Computed values

Calculations on Ti$_{8}$Pd$_{24}$C [I4/mmm] (spin-restricted) with DFT (r2SCAN) yield a formation energy of -0.57 eV/atom.

Calculations on GdMgPt [P-62m] with DFT (r2SCAN) yield a formation energy of -0.97 eV/atom.

Calculations on tetragonal Sr$_{2}$NiMoO$_{6}$ with DFT (r2SCAN) yield a formation energy of -2.53 eV/atom. Experiment gives it a formation enthalpy of -2418 kJ/mol (powder, 298.15 K, drop solution calorimetry).

Calculations on Ca$_{16}$Al$_{24}$Cr$_{3}$WO$_{64}$ [I-4] with DFT (r2SCAN) yield a formation energy of -3.14 eV/atom.

Calculations on 1T''-NbTe$_{2}$ with rev-vdW-DF2 yield a formation energy of -0.46 eV/atom.

With r2SCAN+rVV10, we obtain for B$_{6}$As [R-3m] a formation energy of -0.21 eV/atom.

With vdW-DF-cx, we obtain for NbTe$_{3}$ [P2$_{1}$/m] a formation energy of -0.33 eV/atom.

With r2SCAN+rVV10, we obtain for CaI2 [P-3m1] a formation energy of -1.85 eV/atom. When it is measured, the formation enthalpy is -533.5 kJ/mol, or -1.843 eV/atom (single crystal, 298 K).